DFT results

1. EuMoO4Cl in C2/m, neutral Eu monovacancy, 28-atom cell: TASK total magnetic moment per cell 17 Bohr magnetons, maximum spin magnetic moment on a single atom 5.888 Bohr magnetons
2. gallium tantalate in Pnc2: DD-RSH-CAM calculated largest eigenvalue gap in the neighborhood of the Fermi level 6.370 eV, calculated gap between the highest occupied and lowest unoccupied levels 6.370 eV; vs experiment: GaTaO4 (P2/c): band gap 4.61 eV (powder, diffuse reflectance)
3. MnCo2Ge in I4/mmm: HSE12s magnetic moment per atom 2.04 μB per atom; vs experiment: MnCo2Ge (L21 Heusler, Fm-3m): saturation moment per atom 1.246 μB (5 K, SQUID magnetometry)
4. BaSrAg2P2 in P-3m1, P-site S, 1 in 8: PBEsol+D3 (remark: doubtful: it includes the strain energy of another functional's geometry) substitutional energy -0.65 eV
5. ZrTiAs in I4/mmm, (100) surface, 5.6 Å film: HISS calculated E_gap 0.00 eV
6. HfTiAl4 in F-43m, Al-site Ga, 1 in 32: SCAN+rVV10 electronic density of states near the Fermi level (within about 0.4 eV) 0.378 states/eV per atom
7. Pd3AuSn2Sb6 in R-3, neutral Pd interstitial, 24-atom cell, from the pure elements: DFT (PBEsol) ΔE_f 0.39 eV
8. Ca4AuZn in P4/mmm: MACE-MPA-0 (machine-learned potential) G_Hill 16.17 GPa, Young's modulus E in the Hill approximation 40.25 GPa, elastic modulus C11 54.85 GPa, elastic modulus C12 14.40 GPa, elastic modulus C13 15.51 GPa, elastic modulus C33 38.75 GPa
9. Nb2Ru, slab cut parallel to the (001) plane, about 10 Å thick, with Al for the outermost Nb: HSE06 hybrid DFT electronic density of states near the Fermi level (within about 0.2 eV) 0.374 states/eV per atom
10. Ga2Al2N3P in R3m, (11-20) surface, 4.9 Å film: HSE06 hybrid DFT electron affinity (EA) 3.63 eV
11. Zr2Zn3Al3 in Pmmm, Zr-site Hf, 1 in 8: r2SCAN meta-GGA electronic density of states near the Fermi level (within about 0.4 eV) 0.272 states/eV per atom
12. Ba2GaSi3 in Fmmm: r2SCAN+SOC electronic density of states near the Fermi level (within about 0.4 eV) 0.453 states/eV per atom
13. Ba6O5F in C2/m: HSE06 hybrid DFT electronic density of states near the Fermi level (within about 0.4 eV) 0.170 states/eV per atom
14. Sn4TeS7 in P3m1: HSE06+D3 average volume per atom 24.9 Å³ per atom
15. ScZr5Rh6 in Cmmm, (010) surface, 20.7 Å film: HSE06 hybrid DFT calculated E_gap 0.00 eV
16. MgIn8, slab cut parallel to the (001) plane, about 10 Å thick, with Cd for the outermost In: HSE06 hybrid DFT workfunction 4.15 eV